Q: What does LDA give for orthorhombic Rb2AuAs in Cmcm?
A: The V/N is 29.6 Å^3/atom.

Q: What does PBEsol give for tetragonal ZrTiRh in P4/nmm?
A: The V/N is 16.8 Å^3/atom.

Q: What does optB88-vdW give for CuAu-I-type PtMn (ε_biax = +2.25% in the (110) plane)?
A: The V/N is 14.9 Å^3/atom.
When unstrained PtMn (P4/mmm) is measured, the volume is 14.66 Å³/atom (diffraction).

Task: estimate the MS1 result for rhombohedral In4AlN2As3 in R3m.
Answer: V/N 21.9 Å^3/atom

Q: What does OFR2 give for gamma''-NbNi3 in I4/mmm?
A: The V/N is 11.9 Å^3/atom.
In experiments on NbNi3 (I4/mmm), the volume is 12.14 Å³/atom (diffraction).

Task: estimate the HSE06 result for orthorhombic In4AlP3Sb2 in Imm2 (at a pressure of 4 GPa).
Answer: V/N 26.4 Å^3/atom

Q: What does PBEsol give for LaRu2SiAs in I4mm (-1% biaxial strain in the (001) plane)?
A: The V/N is 17.5 Å^3/atom.

Q: What does r2SCAN+rVV10 give for orthorhombic BSeCl in Amm2 (uniaxial [010] strain of -1%)?
A: The V/N is 23.8 Å^3/atom.

Q: What does r2SCAN-L give for half-Heusler ZrCoAs (ε_biax = +2.4% in the (001) plane)?
A: The V/N is 17.0 Å^3/atom.

Task: estimate the r2SCAN+D3(BJ) result for CaZnSe2 in R-3m.
Answer: V/N 21.9 Å^3/atom

Task: estimate the WC result for hexagonal V4AgCuC2 in P-6m2.
Answer: V/N 11.8 Å^3/atom

Task: estimate the r2SCAN+D3(BJ) result for skippenite (Bi2Se2Te) in R-3m.
Answer: V/N 30.8 Å^3/atom
Experiment gives it a volume of 29.43 Å³/atom (diffraction).

Task: estimate the PBEsol result for rhombohedral RbBe2BO3F2 in R32.
Answer: V/N 12.6 Å^3/atom
As measured, it has a volume of 12.53 Å³/atom (293 K, diffraction).

Q: What does HSE06 give for orthorhombic HfTaAl in Ima2?
A: The V/N is 18.5 Å^3/atom.

Task: estimate the PBEsol result for cubic Cs2LiIrO6 in Fm-3m.
Answer: V/N 14.9 Å^3/atom

Q: What does r²SCAN give for tetragonal Sr2PtAu in P4/mmm?
A: The V/N is 26.1 Å^3/atom.